Simulation summary

Task: estimate the r2SCAN result for cubic Mg2O4Pb (Fd-3m, No. 227).
Answer: theoretical band gap 1.15 eV

Task: estimate the r2SCAN+rVV10 result for a free-standing 2D crystal of monoclinic S8SiSn3 (C2/m, No. 12) (2 layers).
Answer: theoretical band gap 1.50 eV

Q: What does WC give for rock-salt lanthanum monophosphide (Fm-3m, No. 225)?
A: The theoretical band gap is 0.00 eV.

Q: What does PBE0@PBE give for cubic boron monoarsenide?
A: The theoretical band gap is 2.47 eV.
As measured, BAs (F-43m) has a band gap of 1.82 eV (zincblende).

Q: What does LDA give for a sheet of InB2N3 (R-3c) (1 layer)?
A: The theoretical band gap is 3.36 eV.

Task: estimate the PBE result for the baddeleyite-type NNbO(001) surface (10.2 Å film).
Answer: theoretical band gap 1.60 eV
In the lab, NNbO (P21/c) shows an optical gap of 2.1 eV (at an unstated temperature, on a film).

Task: estimate the PBE result for tetragonal BCa3N3 (P4/mmm, No. 123).
Answer: theoretical band gap 0.59 eV

Task: estimate the PBEsol result for rhombohedral Al2As5Ga2In (R3m, No. 160).
Answer: theoretical band gap 0.19 eV

Task: estimate the PBE+D3 result for tetragonal GeO8SiSn2 (I-4, No. 82).
Answer: theoretical band gap 1.28 eV

Task: estimate the PBEsol result for rhombohedral Co2NiTa (R-3m, No. 166).
Answer: theoretical band gap 0.00 eV

Task: estimate the HSE06 result for the rhombohedral Hg2S4SeZn3(11-20) surface (R3m, No. 160) (7.9 Å film).
Answer: theoretical band gap 2.33 eV

Q: What does r2SCAN+SOC give for the orthorhombic MoW3(010) surface (Cmmm, No. 65) (4.5 Å film)?
A: The theoretical band gap is 0.00 eV.

Q: What does PBE give for the monoclinic CoPtSi2(001) surface (P21, No. 4) (4.7 Å film)?
A: The theoretical band gap is 0.00 eV.

Q: What does HSE06@PBE give for the zinc-blende magnesium selenide(110) surface (F-43m, No. 216) (8.4 Å film)?
A: The theoretical band gap is 3.74 eV.
In the lab, bulk MgSe (zinc blende, F-43m) shows a band gap of 4.05 eV (300 K).

Q: What does optB88-vdW give for monoclinic MoTe4W (C2/m, No. 12)?
A: The theoretical band gap is 0.81 eV.

Task: estimate the PBE result for orthorhombic Cd2MgS3 (Imm2, No. 44).
Answer: theoretical band gap 1.70 eV

Task: estimate the HSE06@PBE result for a sheet of PbCdTe2 (R3m) (1 layer) (remark: doubtful: the k-mesh, or the interpolation on it, may be too coarse).
Answer: theoretical band gap 1.64 eV

Q: What does PW91 give for TiVO4 (P-421m)?
A: The theoretical band gap is 0.00 eV.

Task: estimate the revPBE+D3(BJ) result for a (110) slab of β-brass (CuZn) (6.3 Å film).
Answer: theoretical band gap 0.00 eV
As measured, bulk CuZn (Pm-3m) has a band gap of 0 eV (metallic, no gap).

Q: What does revPBE+D3(BJ) give for the (11-20) surface of In2CO (P3m1) (7.4 Å film) (remark: doubtful: the gap is so narrow that the bands may be crossed or inverted)?
A: The theoretical band gap is 0.03 eV.

Q: What does WC give for the orthorhombic GeO4Si(100) surface (Cmmm, No. 65) (15.2 Å film)?
A: The theoretical band gap is 2.66 eV.

Q: What does HSE06 give for tetragonal CdCuF4 (I4/mcm, No. 140)?
A: The theoretical band gap is 5.00 eV.

Q: What does PW91 give for the rhombohedral IrRu(11-20) surface (R-3m, No. 166) (4.1 Å film)?
A: The theoretical band gap is 0.00 eV.

Task: estimate the HSE06@PBE result for the rhombohedral AlInN2(11-20) surface (R3m, No. 160) (10.0 Å film).
Answer: theoretical band gap 1.82 eV
In the lab, Al0.5In0.5N (alloy, wurtzite, P63mc) shows an optical gap of 2.56 eV (film, sputtered on sapphire, degenerate n-type 10^20-10^21 cm-3, Burstein-Moss shifted).